Simulation summary

crystal  symmetry  system  method  calculated E_g [eV]  experimental value
monoclinic ZnCdSn2P2As2  C2  uniaxially strained by +2% along [001]  hybrid DFT (HSE06)  0.8  -
tetragonal Nb-Rh compound Nb3Rh  P4/mmm  -  hybrid DFT (HSE06)  0.0  Nb3Rh (Pm-3n): band gap = 0 eV (a metal, no gap)
tetragonal AgCu2SbTe4  I-42m  external pressure of 2 GPa  TASK  0.0  -
monoclinic Na2LaBiTeS3  Pm  uniaxially strained by -0.5% along [001]  hybrid DFT (HSE06)  2.5  -
rhombohedral zinc hexafluorostannate  R-3  biaxially strained by +3% in the (0001) plane  hybrid DFT (HSE06)  6.3  -
monoclinic molybdenum tungsten selenide (MoWSe6)  C2/m  -  DFT (r2SCAN)  0.0  -
hexagonal tungsten hafnium sulfide (WHfS4)  P-6m2  lattice parameters set to WMoS4 values  HSE06+D3(BJ)  0.0  -
Zr4NiCu3  P4/mmm  -  hybrid DFT (HSE06)  0.0  -